DFT-PBEsol run on CdZnSSe (P6_3mc, No. 186), with the lattice vectors of MgZnSSe finished: calculated lowest direct band-gap energy E_dir = 1.265 eV; vs experiment: Cd0.5Zn0.5S0.5Se0.5 (wurtzite, P63mc): band gap 2.45 eV (film, 300 K, optical transmission)
DFT-HSE06 run on Rb2LiAuH6 (I4/mmm, No. 139), +0.5% uniaxial deformation along [100] finished: calculated lowest direct band-gap energy E_dir = 3.859 eV
DFT-PBEsol run on Cu2CdSiS4 (Pmn21), at 5 GPa finished: mean atomic volume = 17.8 Å³ per atom; vs experiment: Cu2CdSiS4 (Pmn21) at ambient pressure: volume 19.24 Å³/atom (diffraction)
DFT-PBEsol run on TaTiIr10 (Pmmm), -2% biaxial strain in the (001) plane finished: calculated E_gap = 0.00 eV
DFT-PBEsol run on La4Ag2CdGa (R-3m) finished: E_form = -0.33 eV atom⁻¹
SevenNet-l3i5 (machine-learned potential) run on TiMo5Al2 (P-4m2) finished: mean atomic volume = 15.4 Å³ per atom
DFT (LDA) run on Cr2CN (Ama2, No. 40) (remark: doubtful: it includes the strain energy of another functional's geometry) finished: E_form = -0.51 eV atom⁻¹
DFT-HSE06 run on Gd2CN2O2 (P-3m1, No. 164), ε_biax = -0.8% in the (0001) plane finished: magnetization M = 2.00 μ_B/atom
r2SCAN+D3(BJ) run on C2H4Sb4 (Cc, No. 9), at a pressure of 1.5 GPa finished: calculated E_gap = 0.22 eV
DFT-r2SCAN run on MoCr2C (Cmcm, No. 63), -1.5% uniaxial deformation along [100] finished: maximum distance from Mo to its first-shell neighbors = 2.886 Å, mean transverse strain ε_trans = 0.531 %
PET-OMat-S (machine-learned potential) run on Rb3TaSe3Te (Cmc2_1, No. 36) finished: mean atomic volume = 39.9 Å³ per atom
MACE-MPA-0 (machine-learned potential) run on Ca2IrGaO6 (C2/m), +1.5% biaxial strain in the (010) plane finished: E_strain = 4.049 meV per atom, average in-plane stress (σ_xx + σ_yy)/2 (tensile > 0) = 3.648 GPa